Compound	Space group	Case	Theory	Result	measured
Rb<sub>9</sub>Ni<sub>8</sub>O<sub>17</sub>	Imm2	compare: mixture	PBEsol	volume in PBEsol 19.68 Å³ per atom; formation energy in PBEsol -1.126 eV per atom; largest moment on an atom in PBEsol 0.74 μB	-
BN	F-43m	compare: structure	PBEsol	volume in PBEsol 5.86 Å³ per atom; formation energy in PBEsol -1.348 eV per atom	volume 5.91 Å³/atom (diffraction), formation enthalpy -266.9 kJ/mol (powder, 298.15 K, fluorine bomb calorimetry)
CaPb3Se4	Pm-3m	compare: mixture	PBEsol	volume in PBEsol 27.77 Å³ per atom; formation energy in PBEsol -0.903 eV per atom	-
PtBrCl	P-1	compare: mixture	PBEsol	volume in PBEsol 25.52 Å³ per atom; formation energy in PBEsol -0.297 eV per atom	-